Calculated properties

Crystal, Space group, System, measured, Functional, Atomic volume [A^3/atom]
Au₂Ba, No. 191, -, volume 27.44 Å³/atom (diffraction), r2SCAN+SOC, 28.2
AlAgMgSe₃, No. 8, [010] axis strained uniaxially by -1%, -, GGA-PBEsol, 24.8
CoMoW₂, No. 166, -, -, MACE-MPA-0 (machine-learned potential), 14.9
Al₂InLuO₆, No. 123, -, -, TM, 9.8
Na₂CsOCl, No. 127, -, -, GAM, 27.6
MoWTaS₆, No. 8, -, -, rev-vdW-DF2, 18.2
AlInAg₂Sc₄, No. 166, -, -, r²SCAN, 20.7
Ni₂PtGe₄, No. 166, +1.2% isotropic strain within the (0001) plane, -, PET-OMat-S (machine-learned potential), 16.0